r2SCAN meta-GGA gives A15 Ti3Au a volume of 16 Å³ per atom. In experiments on it, the volume is 16.54 Å³/atom (diffraction). vdW-DF-cx gives Co3S4 in Fd-3m a volume of 14 Å³ per atom. As measured, it has a volume of 14.91 Å³/atom (diffraction). vdW-DF3-opt2 predicts that scandium aluminate perovskite has a volume of 9 Å³ per atom. As measured, ScAlO3 (Pnma) has a volume of 9.30 Å³/atom (283 K, diffraction). DFT-LDA gives α-bismuth niobate a volume of 13 Å³ per atom. When it is measured, the volume is 13.83 Å³/atom (diffraction). r2SCAN+D3 gives xenotime YPO4 in I41/amd a volume of 12 Å³ per atom. Experimentally, it has a volume of 11.90 Å³/atom (diffraction). PBE+D3 predicts that Na2Ti2As2O in I4/mmm has a volume of 17 Å³ per atom. revPBE predicts that Ca3Cr2Si3O12 in Ia-3d has a volume of 11 Å³ per atom. When it is measured, the volume is 10.79 Å³/atom (diffraction). revPBE+D3 gives SrB6 in Pm-3m a volume of 10 Å³ per atom. HSE06 hybrid DFT gives Zn2MoO4(SeO3) in P2_1 a volume of 14 Å³ per atom. Experimentally, it has a volume of 13.87 Å³/atom (293 K, diffraction). optB88-vdW gives ICl (iodine chloride) in P2_1/c a volume of 34 Å³ per atom. In experiments on it, the volume is 35.72 Å³/atom (diffraction). optB86b-vdW predicts that RbBO2 (rubidium metaborate) in R-3c has a volume of 16 Å³ per atom. In the lab, it shows a volume of 16.12 Å³/atom (293 K, diffraction). revPBE gives B1 potassium fluoride a volume of 21 Å³ per atom. In experiments on it, the volume is 19.11 Å³/atom (diffraction). r2SCAN+rVV10 predicts that marokite (CaMn2O4) has a volume of 11 Å³ per atom. Experimentally, it has a volume of 10.91 Å³/atom (300 K, diffraction). BEEF-vdW predicts that AgPd(IO3)3 in P-1 has a volume of 18 Å³ per atom. In the lab, AgPd(IO3)3 (P-1) shows a volume of 15.61 Å³/atom (173 K, diffraction). r2SCAN meta-GGA predicts that alpha-calcium tetraborate has a volume of 10 Å³ per atom. DFT-LDA predicts that CrB-type nickel monoboride has a volume of 8 Å³ per atom. In the lab, it shows a volume of 8.02 Å³/atom (diffraction).